First-principles data

[PBE+U] In2NiF8 [P21/c]: maximum spin magnetic moment on a single atom = 1.850 Bohr magnetons
[SevenNet-0 (machine-learned potential)] Ta5CO4 [R-3m], P = 3 GPa: cell volume per atom = 11.4 Å^3/atom
[r²SCAN+SOC] rutile tin(IV) oxide, (110) biaxial strain, ε = -1%: cell volume per atom = 11.9 Å^3/atom; vs experiment: unstrained SnO2 (P42/mnm): volume = 11.91 Å³/atom (diffraction)
[CHGNet 0.3.0 (machine-learned potential)] rock-salt yttrium monoarsenide: cell volume per atom = 24.8 Å^3/atom; vs experiment: volume = 24.21 Å³/atom (diffraction)
[r²SCAN+rVV10] GaInAsP [Pmm2]: calculated lowest direct bandgap = 0.485 eV
[DFT-PBE] Co6MoTa [P-6m2], (0001) biaxial strain, ε = -0.75%: mean density of states in a window of roughly ±0.2 eV centred on EF = 0.954 states/eV per atom
[DFT-PBEsol] MoO3, sheet, +1.5% biaxial strain in its plane: electron affinity = 6.68 eV
[DFT-PBEsol] HSnPO3, freestanding sheet, +0.75% in-plane uniaxial strain perpendicular to the shortest lattice vector: calculated energy gap = 4.05 eV
[DFT (LDA)] CuAu-I ordered GaInAs2: cell volume per atom = 24.7 Å^3/atom
[DFT-PBEsol] GeSi3 [P-4m2], (100) biaxial strain, ε = +1.2%: lattice parameter c = 5.542 Å, calculated density = 3.103 g/cm3, average distance from each atom to its closest neighbor = 2.377 Å, shortest Ge nearest-neighbour distance = 2.399 Å, longest Ge bond length in the first coordination shell = 2.412 Å, relative change in the (100) interplanar spacing = -0.552 %
[DFT-PBEsol] PdF2-type magnesium difluoride, P = 20 GPa: cell volume per atom = 8.8 Å^3/atom; vs experiment: MgF2 (P42/mnm) at ambient pressure: volume = 10.73 Å³/atom (diffraction)
[DFT (r2SCAN)] Mo2Ti2ZrHfN6 [Pm], +2% biaxial strain in (001), no Poisson relaxation: average distance from each atom to its closest neighbor = 2.130 Å, shortest Zr nearest-neighbour distance = 2.187 Å, longest Zr bond length in the first coordination shell = 2.284 Å
[DFT (r2SCAN)] Mo3WO12, freestanding sheet: cell parameter a = 3.844 Å, lattice constant b = 7.382 Å, average distance from each atom to its closest neighbor = 1.767 Å, distance between the outermost atomic planes = 6.344 Å, shortest Mo nearest-neighbour distance = 1.666 Å, longest Mo bond length in the first coordination shell = 2.120 Å
[DFT-PBE] magnesium zirconium trioxide (MgZrO3) [Cm], (001) biaxial strain, ε = -1.2% (remark: doubtful): electron effective mass m* = 1.63 m_e
[LDA (VWN)] Sn6Mn6Sc [P6/mmm], without spin polarization (remark: doubtful: it includes the strain energy of another functional's geometry): ΔE vs. FM start = 281.2 meV per Mn atom
[DFT (LDA)] AlB2As3 [P-6m2]: cell volume per atom = 17.2 Å^3/atom
[DFT-PBE] V2Sn3O8, freestanding sheet, in-plane εxx = εyy = +1.2%: electron affinity = 3.50 eV
[DFT (r2SCAN)] tetragonal perovskite lead(II) titanate, (110) biaxial strain, ε = -2.4%: cell volume per atom = 12.8 Å^3/atom; vs experiment: unstrained PbTiO3 (P4mm): volume = 12.63 Å³/atom (diffraction)
[DFT-PBE] NbRbS3 [Amm2] (remark: doubtful: it includes the strain energy of another functional's geometry): formation energy per atom = -0.98 eV atom⁻¹
[SevenNet-l3i5 (machine-learned potential)] MnFe2Pd4Ni5 [Pmm2] (remark: without LO-TO splitting): maximum zone-center phonon frequency (no LO-TO splitting) = 308 cm^-1
[PBE+rVV10L] NiMnP [P-62m], +1.6% biaxial strain in (0001), no Poisson relaxation: magnetic moment = 0.81 μB/atom
[DFT-PBE] HgMg5Se2Te4 [P3m1]: formation energy per atom = -0.86 eV atom⁻¹
[DFT-PBE] Al8EuSr [Cmmm], -4.5% biaxial strain in (001), no Poisson relaxation: maximum spin magnetic moment on a single atom = 6.517 Bohr magnetons, strain-induced change in total energy = 44.95 meV atom⁻¹, mean in-plane stress σ∥ (positive = tensile) = -8.091 GPa
[SevenNet-0 (machine-learned potential)] Mg2Sb2O7 [C2/m]: B0 = 83 GPa